Mn3Co4 [I4/mmm] / r²SCAN / volume 12 Å³/atom
Nb<sub>2</sub>Co<sub>2</sub>In [P4/mbm], +1.5% uniaxial strain along [100] / GAM / volume 16 Å³/atom
Sr<sub>3</sub>ZnO<sub>4</sub> [Amm2], on the lattice of Ba3ZnO4 / GGA-PBEsol / median energy of the optical transitions 6.457 eV
barium metaniobate [Pmma], +1.6% biaxial strain in the (010) plane, other dimensions held / r²SCAN / computed band gap 2.3 eV; vs experiment: unstrained BaNb2O6 (C2221): band gap = 3.77 eV (powder, diffuse reflectance)